formula	space group	case	expt.	method	calculated band gap [eV]
AlAsInSb	Pmn2<sub>1</sub>	-	-	r2SCAN meta-GGA	0.47
S<sub>3</sub>Sb<sub>2</sub>	R-3m	nanosheet, 3 layers	bulk S3Sb2 (orthorhombic layered stibnite, Pnma): band gap = 1.73 eV (single crystal, UV-visible absorption)	HSE06 hybrid DFT	0.73
Co<sub>2</sub>NiSi<sub>6</sub>(100) slab	I4/mmm	7.5 Å film	-	r2SCAN+rVV10	0.00
SSeSn<sub>2</sub>	P2<sub>1</sub>/m	nanosheet, 1 layer	-	HSE03	1.34